Within RPBE, alpha-yttrium trialuminide is found to have a heat of formation of -0.43 eV atom⁻¹. When YAl3 (P63/mmc) is measured, the formation enthalpy is -185.6 kJ/mol (Calvet calorimetry).
alpha-P4S3 (Pnma) was studied in revPBE+D3, where its heat of formation equals -0.07 eV atom⁻¹. Experimentally, it has a formation enthalpy of -0.229 eV/atom (298 K).
Within optB88-vdW, ZrW2O8 (P213) is found to have a heat of formation of -2.68 eV atom⁻¹.
magnesite (magnesium carbonate) (R-3c) was studied in rev-vdW-DF2, where its heat of formation equals -2.17 eV atom⁻¹. Experiment gives MgCO3 (R-3c) a formation enthalpy of -1096 kJ/mol (trigonal).
LaAgSb2 (P4/nmm) was studied in SCAN, where its heat of formation equals -0.83 eV atom⁻¹.
Within rev-vdW-DF2, rock-salt SnTe (Fm-3m) is found to have a heat of formation of -0.31 eV atom⁻¹. In the lab, SnTe (Fm-3m) shows a formation enthalpy of -60.7 kJ/mol (298 K).
Within MS2, rock-salt lithium iodide is found to have a heat of formation of -1.25 eV atom⁻¹. Experiment gives LiI (Fm-3m) a formation enthalpy of -271.1 kJ/mol (NaCl type, 298 K).
Within BLYP, triclinic silver dimolybdate (remark: it relaxed far from the starting structure) is found to have a heat of formation of -1.61 eV atom⁻¹.
Within BEEF-vdW, half-Heusler hafnium nickel tin (F-43m) is found to have a heat of formation of -0.56 eV atom⁻¹.
Within B3LYP, L12 LuPt3 is found to have a heat of formation of -1.21 eV atom⁻¹.
Tl2Cu2SnS4 (Ibam) was studied in r2SCAN+D3, where its heat of formation equals -0.41 eV atom⁻¹.
Within DFT (LDA), wittichenite (BiCu3S3) (remark: it relaxed far from the starting structure) is found to have a heat of formation of -0.25 eV atom⁻¹. Experiment gives it a formation enthalpy of -0.3108 eV/atom (298 K, EMF).